First-principles data

We ran r2SCAN on ZrO2 (Pca2₁) doped with Ti at 12.5% of the cation sublattice ((001) film, equibiaxial strain 0%, one SQS realization, cell contents Zr28Ti4O64) (remark: not checked against measurements) and found that its lattice constant a is 5.295 Å, its lattice constant b is 5.030 Å and its lattice constant c is 5.074 Å. We ran r2SCAN on polar orthorhombic (Pca21) HfO2 with Ta on 12.5% of the cation sites and N on 6.25% of the anion sites (stress-free, one quasi-random Hf28Ta4O60N4 cell) (remark: not checked against measurements) and found that its lattice constant a is 5.237 Å, its lattice constant b is 5.011 Å and its lattice constant c is 5.053 Å. We ran r²SCAN+rVV10 on Hf0.5Zr0.5O2 (Pca2₁) doped with Ge at 6.25% of the cation sublattice ((111) film, equibiaxial strain -1%, one SQS realization, cell contents Hf15Zr15Ge2O64) (remark: not checked against measurements) and found that its lattice constant a is 5.261 Å, its lattice constant b is 4.993 Å and its lattice constant c is 5.030 Å. We ran r²SCAN+rVV10 on wz-GaN:Be,Ti with 12.5% Be and 12.5% Ti as percentages of all cation sites (σ = 0, single SQS configuration, Ga36Be6Ti6N48) (remark: not checked against measurements) and found that its lattice constant a is 3.154 Å and its lattice constant c is 5.087 Å. When BaPtSn3 (I4mm, #107) is calculated with r2SCAN, the lattice constant a is 4.932 Å and the lattice constant c is 11.162 Å. When it is measured, a = 4.85 Å (single crystal, single-crystal X-ray diffraction). When TaN (Fm-3m, #225) is calculated with RPBE (remark: in r2SCAN the structure is unstable, or nearly so, even before it's strained), the lattice constant a is 4.439 Å. In experiments on it, a = 4.344 Å (NaCl type). When potarite (PdHg) is calculated with RPBE, the lattice constant a is 3.112 Å and the lattice constant c is 3.847 Å. In experiments on PdHg (P4/mmm), a = 3.026, c = 3.702 Å (AuCu type). We ran LDA on rs-GaN with 8.33 cation% Mg and 8.33 cation% Si (σ = 0, single SQS configuration, Ga40Mg4Si4N48) (remark: not checked against measurements) and found that its lattice constant a is 4.167 Å.